GaCo3Sc2 (R-3m), +0.5% uniaxial strain along [1-100] | HSE | frequency of the lowest Γ-point optical mode (negative values denote imaginary frequencies) 92.54 cm-1
Ga3In3Y2P8 (P3m1) | GGA-PBEsol | cell volume per atom 24 Å³/atom
α-CaF2, -1% uniaxial strain along [110] | SevenNet-l3i5 (machine-learned potential) | cell volume per atom 14 Å³/atom [expt.: unstrained CaF2 (Fm-3m): volume 13.50 Å³/atom (100 K, diffraction)]
SnCdRhRu (F-43m) | HISS | cell volume per atom 16 Å³/atom
InPd5 (R32) | HSE | compression modulus 159 GPa
RbMgH2F (P4/mmm) | SOGGA11 | static dielectric constant 15
Pb3SrO4 (Pm) | r2SCAN+rVV10 (remark: doubtful: the cell and its end members may not have kept one structure) | mixing enthalpy with respect to Pbcm PbO and Pbcm SrO 21.98 meV/atom
LiBSe2 (I-42d), at 4.5 GPa | r2SCAN+D3(BJ) (remark: without LO-TO splitting) | highest optical phonon frequency at Γ 651 cm-1